Calculated properties

- TiNbMoZn in P4mm: PBEsol (remark: without LO-TO splitting) highest zone-center phonon frequency 275 cm⁻¹
- Pb₄SnSe₅ in C2/m, #12: PBEsol (remark: without LO-TO splitting) highest zone-center phonon frequency 137 cm⁻¹ [measured: Pb0.8Sn0.2Se (alloy, Fm-3m): highest zone-centre phonon 49 cm⁻¹ (film, 300 K, infrared reflectance)]
- Fe2Ni5 in C2/c: PBEsol (remark: without LO-TO splitting) highest zone-center phonon frequency 298 cm⁻¹
- Fe₃Pt₂Ni in P4/mmm, #123: PBEsol (remark: without LO-TO splitting) highest zone-center phonon frequency 280 cm⁻¹
- PtPd₆Ag₂ in C2/m, #12: PBEsol (remark: without LO-TO splitting) highest zone-center phonon frequency 209 cm⁻¹
- SrAu2ZnSn in I-4m2: PBEsol (remark: without LO-TO splitting) highest zone-center phonon frequency 155 cm⁻¹
- Pd3Cu in P63/mmc: PBEsol (remark: without LO-TO splitting) highest zone-center phonon frequency 247 cm⁻¹
- MnFe₂Co in P-6m2, #187: r2SCAN (remark: doubtful; without LO-TO splitting) highest zone-center phonon frequency 280 cm⁻¹
- InGa₄Sb₅ in Imm2, #44: SevenNet-l3i5 (machine-learned potential) (remark: without LO-TO splitting) highest zone-center phonon frequency 184 cm⁻¹
- RhPt5 in Cmmm: PBEsol (remark: without LO-TO splitting) highest zone-center phonon frequency 206 cm⁻¹
- Mg₂Pb₂SnS₅ in R3m, #160: PET-OMat-S (machine-learned potential) (remark: without LO-TO splitting) highest zone-center phonon frequency 314 cm⁻¹
- In3Al2PSb4 in R3m: PET-MAD-S 1.6 (machine-learned potential) (remark: without LO-TO splitting) highest zone-center phonon frequency 409 cm⁻¹